1. cubic perovskite potassium tantalate, -2.4% equibiaxial strain in (001): SCAN strain energy per atom 24.81 meV/atom, mean biaxial stress (tension positive) -14.65 GPa
2. NiFe [Fmmm], +2% uniaxial strain parallel to [100]: optB86b-vdW DOS within ~0.2 eV of EF 0.958 states/eV per atom, spin polarization near the Fermi level -53.07 %, maximum spin magnetic moment on a single atom 2.561 μB; vs measured: unstrained Fe0.5Ni0.5 (alloy, Fm-3m): ordered moment 2.54 μB (single crystal, for Fe, 300 K, disordered, neutron scattering)
3. ThCo₂Ge₂ [P4/nmm], spin polarization neglected: DFT-LDA DOS within ~0.2 eV of EF 0.915 states/eV per atom, energy difference ΔE relative to the calculation started from ferromagnetic (FM) order 0.03 meV per Co atom
4. Ga₈Te₃Se₃S₂ [Pm]: r2SCAN+D3(BJ) computed energy band gap 1.08 eV
5. rock salt lithium chloride [Fm3̄m]: DFT (PBE) average volume per atom 17.3 Å3/atom; vs measured: volume 17.00 Å³/atom (diffraction)
6. NaLiMg2F6 [Amm2], -2% biaxial strain in the (100) plane: PBEsol+D3 average volume per atom 10.1 Å3/atom
7. In₄PAs₃ [Pmm2]: GFN1-xTB (tight binding) average volume per atom 27.7 Å3/atom
8. Ca₂BiH [P6̄m2], P = 6 GPa: DFT (PBEsol) effective mass of electrons 1.10 m_e
9. V₂HfTa₂C₅ [Immm], +0.8% equibiaxial strain in (010): r2SCAN meta-GGA strain energy per atom 2.939 meV/atom, mean biaxial stress (tension positive) 5.426 GPa
10. SnSi₂Se₆ [C2]: MACE-MPA-0+D3(BJ) (machine-learned potential) (remark: doubtful: it relaxed to a cell whose proportions differ from the given one's by over 8%) enthalpy of formation -0.33 eV/atom
11. Cd₂ZnS₂Se [Imm2], -1.2% uniaxial strain parallel to [010]: DFT (PBEsol) strain energy per atom 0.720 meV/atom, axial stress under uniaxial loading (tensile positive) -0.729 GPa
12. Cs₂V₂O₅F₂ [C2/c]: r2SCAN meta-GGA total magnetic moment per atom 0.00 μ_B/atom
13. AuAl [P4/mmm], on the lattice of AuIn: r2SCAN meta-GGA average nearest-neighbor distance 2.898 angstrom, mean distance d_avg of the 10 nearest atoms from the Al site 3.006 angstrom
14. 15R-zinc sulfide [R3m], [112̄0], [11̄00] shear strain component = +6.75%: PET-OMat-S+D3(BJ) (machine-learned potential) strain energy per atom 8.963 meV/atom, shear stress τ 2.173 GPa
15. PbHgS2 [R3m]: r2SCAN+D3(BJ) length of lattice vector a 3.966 angstrom, lattice constant c 20.62 angstrom, mass per unit volume 8.371 g/cm³, average nearest-neighbor distance 2.804 angstrom, shortest center-to-vertex distance in the S coordination polyhedron 2.725 angstrom, longest S bond length in the first coordination shell 2.975 angstrom
16. SnSc₂S₂Te₂ [I4̄m2]: DFT (PBE) (remark: doubtful: the gap is so narrow that the bands may be crossed or inverted) computed energy band gap 0.09 eV
17. BaPbSn₂O₆ [Amm2]: DFT (PBE) (remark: doubtful) directionally averaged hole effective mass (harmonic mean) 1.413 m_e
18. Ni7Ge2Si2 [P3m1]: WC DOS within ~0.4 eV of EF 0.512 states/eV per atom
19. thallium hexachlorostannate [Fm3̄m]: DFT (PBE) average volume per atom 30.1 Å3/atom; vs measured: volume 27.53 Å³/atom (diffraction)
20. spinel magnesium gallate [Fd3̄m]: MACE-MPA-0 (machine-learned potential) enthalpy of formation -2.29 eV/atom
21. defect chalcopyrite zinc thiogallate [I4̄], +1% equibiaxial strain in (001): HSE06@PBE computed energy band gap 3.40 eV
22. CoZn [P-6m2], +2.25% biaxial strain in the (0001) plane: DFT (PBEsol) computed energy band gap 0.00 eV
23. GaAl₂P₃ [Imm2]: DFT (PBEsol) mass per unit volume 2.945 g/cm³, average nearest-neighbor distance 2.362 angstrom, length of lattice vector a 3.862 angstrom, length of lattice vector b 11.59 angstrom, lattice constant c 5.459 angstrom, mean distance d_avg of the 4 nearest atoms from the P site 2.365 angstrom
24. CaF2-type cobalt disilicide, -0.75% equibiaxial strain in (111): DFT (PBE) average volume per atom 12.8 Å3/atom; vs measured: unstrained CoSi2 (Fm-3m): volume 12.87 Å³/atom (diffraction)